Simulation summary

When BaZnOTe (P6₃mc) is calculated with PET-OMAD-S (machine-learned potential), the C44 is 23.19 GPa, the ν (Hill average) is 0.282, the v_L (polycrystal) is 3.641 km/s, the v_t (polycrystal) is 2.007 km/s and the θ_D from the mean sound velocity is 227.5 K.
We ran r²SCANh on KLiAgVTe4 (I-4) and found that its calculated energy band gap is 0.56 eV.
We ran DFT-LDA on LiAlS₂ (I-42d) and found that its orientationally averaged effective hole mass (harmonic average) is 0.671 m_e.
We ran HSE06 hybrid DFT on Y₄FeRuNi₂ (I4/mmm) (biaxially strained by -2.25% in the (110) plane) (remark: without LO-TO splitting) and found that its highest optical phonon frequency at Γ is 234 1/cm.
We ran PBEsol+D3(BJ)+SOC on CaAu2AlS4 (I-42m) and found that its DOS within ~0.2 eV of E_F is 0.275 states/eV per atom.
We ran GGA-PBEsol on Ga₂Al₃P₃As₂ (Imm2) (at 3 GPa) and found that its static ε_r is 11.6.
We ran GGA-PBEsol on A15 Ti₃Pt (at 3 GPa) (remark: without LO-TO splitting) and found that its highest optical phonon frequency at Γ is 319 1/cm.
When Rb2Li2SeTe (P4mm) is calculated with r2SCAN meta-GGA, the atomic volume is 29.5 Å³/atom.
When SrN₃I (P2₁/m) is calculated with r²SCAN+D3(BJ) (remark: doubtful), the orientationally averaged effective hole mass (harmonic average) is 0.870 m_e.
When PbSc₂RuO₆ (R3) (+2% biaxial strain in (0001), no Poisson relaxation) is calculated with r²SCAN+rVV10, the net spin moment is 0.20 μB per atom.
When MgCdO₂ (R-3m) (biaxially strained by +0.8% in the (0001) plane) is calculated with r2SCAN meta-GGA, the energy relative to the unstrained structure is 1.161 meV atom⁻¹ and the mean biaxial stress (tension positive) is 2.264 GPa.
When Sc₂SbTe (P4/mmm) is calculated with PET-OMAD-S (machine-learned potential), the atomic volume is 24.4 Å³/atom.
When Ra₂LaSbO₆ (R-3) (uniaxially strained by +1.5% along [11-20]) is calculated with DD-r²SCANH, the calculated minimum direct band gap is 6.737 eV.
When AuCoS₂ (P6₃/mmc) is calculated with GGA-PBEsol (remark: without LO-TO splitting), the highest optical phonon frequency at Γ is 439 1/cm.
We ran r²SCAN+D3(BJ) on Na₂Li₂Cd₂Se₃S (C2) and found that its electron effective mass m* is 0.19 m_e.
We ran HSE12s on MoB3 (R-3m) and found that its atomic volume is 9.0 Å³/atom.
We ran HSE06 hybrid DFT on Cd₃ZnSe₃Te (Cm) (at 4.5 GPa) (remark: without LO-TO splitting) and found that its highest optical phonon frequency at Γ is 219 1/cm.
When rhombohedral beta-CuCNS is calculated with GGA-PBEsol, the static ε_r is 5.7.
When TaNbCo2Si2 (P-4m2) (-0.75% biaxial strain in the (001) plane) is calculated with r²SCAN+rVV10, the calculated energy band gap is 1.18 eV.
We ran HISS on Ti₄GaC₂P (P-6m2) and found that its atomic volume is 12.8 Å³/atom.
We ran PBEsol+U on Cs2VMnF6 (Fm-3m) and found that its bulk modulus K is 68 GPa.
When CuFeSb (P4/nmm) is calculated with r²SCAN+rVV10, the DOS within ~0.2 eV of E_F is 0.372 states/eV per atom, the electron spin polarization in an energy window around E_F is -21.75 % and the max. atomic spin moment m_s is 2.804 μ_B. As measured, it has an ordered moment of 1.5 μB (for Fe, neutron powder diffraction).
When 2H-TaSe₂ (uniaxially strained by +1.6% along [1-100]) is calculated with r²SCAN+D3(BJ) (remark: without LO-TO splitting), the highest optical phonon frequency at Γ is 264 1/cm.
When MoMn₂Pt (P4/mmm) is calculated with GGA-PBEsol, the atomic volume is 12.9 Å³/atom.